As₄Se₂S₃ in C2/c | HSE06+D3(BJ) | energy at which optical absorption first reaches 10 per micrometre 2.231 eV | 589 nm reflectivity 32.22 % | refractive index at 589 nm 3.615 | refractive index at 193 nm 2.067 | absorption index k at 193 nm 1.824
CaHfN₂O₈ in P3̄ | r2SCAN | mean atomic volume 10.8 Å³/atom
litharge (lead(II) oxide), sheared by +6.75% between the [100] and [001] axes | optB86b-vdW | computed direct band gap 2.172 eV [measured: unstrained PbO (P4/nmm): smallest direct gap 2.84 eV (300 K, optical absorption)]
B2 CuZr | r2SCAN | mean atomic volume 17.2 Å³/atom
OsTlBr₆ in R3̄m, under uniaxial strain of +1.5% in the [112̄0] direction, other dimensions fixed | r2SCAN | hole effective mass m_h* harmonically averaged over directions 1.466 m0 | maximum site-projected spin moment 1.996 μ_B
LaAuCu₂ in R3m | HLE17 | electronic DOS in a window of about ±0.2 eV centered on the Fermi energy 1.336 states/eV per atom | average band velocity magnitude at E_F 1.780 10⁵ m/s
Y2Mn3NiSi4 in P-4m2 | PBEsol | bulk modulus K 147 GPa
OsNiF6 in R-3 | PBEsol | magnetization M 0.50 μB/atom
Ti₂Ir₂CoCuAl₂ in P4̄m2, parallel spin configuration | PBEsol | mean atomic volume 13.5 Å³/atom
NaBiS₂ (sodium bismuth sulfide) in R3m | r2SCAN | computed direct band gap 1.936 eV [measured: NaBiS2 (alloy, Fm-3m): band gap 1.4 eV (nanostructure, optical absorption)]
chalcopyrite AuInTe₂ | PBEsol | modulus of rigidity (Hill average) 15.93 GPa | polycrystalline Young's modulus (Hill) 43.23 GPa | elastic constant C11 63.02 GPa | elastic constant C12 43.98 GPa | elastic constant C13 44.16 GPa | elastic constant C33 62.60 GPa
Sn₄SiCGe₄ in P1, external pressure of 4 GPa | r2SCAN | mean atomic volume 22.7 Å³/atom
NbWMo₂ in Fm3̄m | MACE-MPA-0 (machine-learned potential) | mean atomic volume 16.4 Å³/atom
In₄NAs₃ in P3m1, +3% [0001] uniaxial strain | r2SCAN | ⟨ε_⊥⟩ -0.769 %
BaPbI in R3̄m | vdW-DF3-opt1 | bulk modulus K 19 GPa
CoPd₂Zn in P4mm | PBEsol | cell length a 2.733 Å | lattice parameter c 7.045 Å | mass density 10.64 g/cc | average nearest-neighbour interatomic distance 2.552 Å